Computed values

formula; symmetry; method; result; experiment
Ti2V2Au; I4/mmm; DFT (PBEsol); "lowest optical phonon at the zone centre (negative if imaginary) 109.0 cm⁻¹; resistivity from phonons at 300 K (in the basal plane) 40.00 μΩ cm; resistivity from phonons at 300 K (along c) 67.40 μΩ cm; electron-phonon coupling constant λ 0.705; electrons' mean free path at 300 K 2.589 nm"; -
Cu2SnS3 (dicopper tin trisulfide); Imm2, orthorhombic; PET-OMAD-S (machine-learned potential); volume 19.5 Å³ per atom; Cu2SnS3 (Cc): volume 20.11 Å³/atom (diffraction)